HfO2 (polar orthorhombic, No. 29) doped with Ba and Nb on 3.12% and 6.25% of the cation sites respectively, unstressed, disorder represented by a single Hf29Nb2BaO64 quasirandom cell | GGA-PBEsol (remark: not checked against measurements) | lattice constant a: 5.246 Å | lattice constant b: 5.037 Å | lattice constant c: 5.063 Å
layered h-GaN (constrained flat) with 25% Sc on the cation sublattice and the dopants successively filling adjacent c-planes, Ga36Sc12N48 supercell, cell shape and volume relaxed to zero stress | r²SCAN+rVV10 | lattice constant a: 3.450 Å | lattice constant c: 4.465 Å
polar orthorhombic (Pca21) ZrO2 with Al on 6.25% of the cation sites and Ta on 6.25% of the cation sites, (001) film at 0% biaxial strain, one quasi-random Zr28Al2Ta2O64 cell | LDA (remark: not checked against measurements) | lattice constant a: 5.208 Å | lattice constant b: 4.977 Å | lattice constant c: 5.006 Å
ordered Mg0.625Hg0.375 (P63/mcm) | r²SCAN | lattice constant a: 8.223 Å | lattice constant c: 5.885 Å [lab value: a = 8.24, c = 5.92 Å (D8_8)]
TiO2 (anatase, 16 f.u.) with Ba on 1 of the Ti sites and F on 2 of the O sites, lowest-energy arrangement identified, zero stress, space group P-4m2, ideal anatase cell setting with a ≤ b | LDA (remark: not checked against measurements) | lattice constant a: 3.743 Å | lattice constant b: 3.743 Å | lattice constant c: 10.069 Å | volume per formula unit: 35.27 Å³
B2 ZrRu (Pm-3m) | GGA-PBEsol | lattice constant a: 3.232 Å [lab value: a = 3.253 Å (diffraction)]
B2 ScCu | GGA-PBEsol | lattice constant a: 3.2094 Å [lab value: a = 3.256 Å (CsCl type, 298 K)]
perovskite SrTiO3 with 1 Zr for Ti in 8 formula units, stress-free, space group R3, pseudocubic axes a ≤ b ≤ c | GGA-PBEsol (remark: not checked against measurements) | lattice constant a: 3.923 Å | lattice constant b: 3.923 Å | lattice constant c: 3.923 Å | volume per formula unit: 60.37 Å³ | mean bond angle at the anions that join octahedra: 166.5 degrees | largest deviation of a cell angle from 90°: 0.1 degrees
LuNiC2 (Amm2) | RPBE (remark: the lattice has imaginary phonons at 295 K in one or more functionals) | lattice constant a: 3.5184 Å | lattice constant b: 4.5185 Å | lattice constant c: 6.0037 Å [lab value: a = 3.451, b = 4.479, c = 5.986 Å (single crystal, 298 K, single-crystal XRD, on the paper's own axes)]
layered hexagonal (held flat) Al0.67Sc0.33N with La on 8.33% of the cation sites, clamped to the wurtzite phase's (0001) plane at -1% biaxial strain, one quasi-random Al28Sc16La4N48 cell | LDA (remark: not checked against measurements) | lattice constant a: 3.275 Å | lattice constant c: 4.556 Å
ferroelectric orthorhombic phase of HfO2 with 12.5% Si on cation sites, the dopants filling neighbouring cation layers perpendicular to [100] one after another, Hf28Si4O64 supercell, cell shape and volume relaxed to zero stress | r²SCAN+rVV10 (remark: not checked against measurements) | lattice constant a: 5.177 Å | lattice constant b: 4.972 Å | lattice constant c: 5.021 Å
wurtzite Al0.67Sc0.33N with O on 12.5% of the anion sites and compensating vacancies on 4.17% of the cation sites, stress-free, one quasi-random Al30Sc16N42O6 cell | LDA (remark: not checked against measurements) | lattice constant a: 3.255 Å | lattice constant c: 4.883 Å
rutile TiO2, (001) film strained 50% of the way to the lattice of IrO2, space group P42/mnm, the ideal rutile cell's axes a ≤ b | GGA-PBEsol (remark: not checked against measurements) | lattice constant a: 4.533 Å | lattice constant b: 4.533 Å | lattice constant c: 2.965 Å | volume per formula unit: 30.46 Å³
AlN (wurtzite), Y content 8.33% of cation sites, (0001) film, biaxial strain ε = -1%, one quasi-random cation arrangement in an Al44Y4N48 cell | r²SCAN+rVV10 (remark: not checked against measurements) | lattice constant a: 3.135 Å | lattice constant c: 5.055 Å
layered hexagonal AlN (layers constrained to be planar) with 50% of all cations replaced by Sc, exclusively in alternate basal planes, Al24Sc24N48 supercell, cell shape and volume relaxed to zero stress | r²SCAN+rVV10 | lattice constant a: 3.520 Å | lattice constant c: 4.342 Å
180° ferroelectric domain wall lying in the (10-10) plane of wurtzite Al0.741Mg0.130Hf0.130N, IDB* zigzag inversion boundary, a single random decoration of 216 lattice sites | r²SCAN+rVV10 | lattice constant a (of a single domain): 3.210 Å | lattice constant c (of a single domain): 5.002 Å